- Nb3Si [Pm-3n], on the lattice of Mo3Si: DFT (r2SCAN) Poisson's ratio (Voigt–Reuss–Hill average) 0.305, polycrystalline P-wave velocity 7.533 km/s, transverse wave speed cT in a polycrystalline solid 3.994 km/s, ΘD (elastic) 544.0 K [lab value: unstrained Nb3Si (A15, Pm-3n): Debye temperature = 310 K]
- Ba₂PbTiO₆ [Fm3̄m, No. 225]: DFT (PBEsol) Poisson's ratio (Voigt–Reuss–Hill average) 0.254, polycrystalline P-wave velocity 5.956 km/s, transverse wave speed cT in a polycrystalline solid 3.421 km/s, ΘD (elastic) 468.5 K
- HgTe [P3₂21, No. 154]: DFT (PBE) (remark: doubtful) Poisson's ratio (Voigt–Reuss–Hill average) 0.210 [lab value: HgTe (F-43m): Poisson's ratio = 0.344 (isotropic average of measured elastic constants)]
- zinc-blende MgSe [F-43m]: PBEsol+D3(BJ) Poisson's ratio (Voigt–Reuss–Hill average) 0.368, polycrystalline P-wave velocity 4.628 km/s, transverse wave speed cT in a polycrystalline solid 2.115 km/s, ΘD (elastic) 239.9 K
- BaTaO3 [Pm-3m]: DFT (PBE) Poisson's ratio (Voigt–Reuss–Hill average) 0.277, polycrystalline P-wave velocity 5.917 km/s, transverse wave speed cT in a polycrystalline solid 3.284 km/s, ΘD (elastic) 451.0 K
- rock-salt PbSe [Fm3̄m, No. 225]: DFT (r2SCAN) Poisson's ratio (Voigt–Reuss–Hill average) 0.260, polycrystalline P-wave velocity 3.364 km/s, transverse wave speed cT in a polycrystalline solid 1.915 km/s, ΘD (elastic) 205.2 K [lab value: Poisson's ratio = 0.291 (isotropic average of measured elastic constants), longitudinal speed of sound = 3200 m/s (300 K, ultrasonic pulse-echo), transverse speed of sound = 1750 m/s (300 K, ultrasonic pulse-echo), Debye temperature = 153 K (rock salt, ceramic, calorimetric, low-temperature heat capacity)]
- cubic perovskite PbTiO₃, cell parameters taken from BaTiO₃: DFT (PBE) Poisson's ratio (Voigt–Reuss–Hill average) 0.266, polycrystalline P-wave velocity 5.740 km/s, transverse wave speed cT in a polycrystalline solid 3.243 km/s, ΘD (elastic) 456.1 K [lab value: unstrained PbTiO3 (tetragonal perovskite, P4mm): Poisson's ratio = 0.2; unstrained PbTiO3 (P4mm): Debye temperature = 337 K (polycrystal, calorimetric, specific heat)]
- ZnCd₃Se₄ [P4̄3m, No. 215]: DFT (r2SCAN) Poisson's ratio (Voigt–Reuss–Hill average) 0.350, polycrystalline P-wave velocity 3.800 km/s, transverse wave speed cT in a polycrystalline solid 1.824 km/s, ΘD (elastic) 203.2 K
- MgZnO₂ [R3̄m, No. 166]: DFT (PBE) (remark: doubtful) Poisson's ratio (Voigt–Reuss–Hill average) 0.292, polycrystalline P-wave velocity 7.140 km/s
- half-Heusler ScNiSb [F-43m]: DFT (PBE) Poisson's ratio (Voigt–Reuss–Hill average) 0.235, polycrystalline P-wave velocity 5.431 km/s, transverse wave speed cT in a polycrystalline solid 3.197 km/s, ΘD (elastic) 395.4 K
- fluorite-type BaCl₂: DFT (PBEsol) Poisson's ratio (Voigt–Reuss–Hill average) 0.328, polycrystalline P-wave velocity 3.735 km/s, transverse wave speed cT in a polycrystalline solid 1.891 km/s, ΘD (elastic) 200.1 K
- Cs2HgSe [Fm-3m], on the lattice of Cs2HgTe: DFT (r2SCAN) Poisson's ratio (Voigt–Reuss–Hill average) 0.229, polycrystalline P-wave velocity 1.737 km/s, transverse wave speed cT in a polycrystalline solid 1.029 km/s, ΘD (elastic) 94.96 K
- CsTlBr3 [Pm-3m]: DFT (PBE) Poisson's ratio (Voigt–Reuss–Hill average) 0.346, polycrystalline P-wave velocity 2.347 km/s, transverse wave speed cT in a polycrystalline solid 1.138 km/s, ΘD (elastic) 110.8 K
- ZrPtGe [F4̄3m, No. 216]: DFT (PBE) Poisson's ratio (Voigt–Reuss–Hill average) 0.318, polycrystalline P-wave velocity 4.741 km/s, transverse wave speed cT in a polycrystalline solid 2.448 km/s, ΘD (elastic) 301.1 K
- simple cubic Sb, P = 1 GPa: DFT (r2SCAN) Poisson's ratio (Voigt–Reuss–Hill average) 0.320 [lab value: Sb (R-3m) at ambient pressure: Poisson's ratio = 0.33 (293 K)]
- K2TaAsO6 [Fm-3m]: DFT (PBEsol) Poisson's ratio (Voigt–Reuss–Hill average) 0.211, polycrystalline P-wave velocity 7.806 km/s, transverse wave speed cT in a polycrystalline solid 4.722 km/s, ΘD (elastic) 689.7 K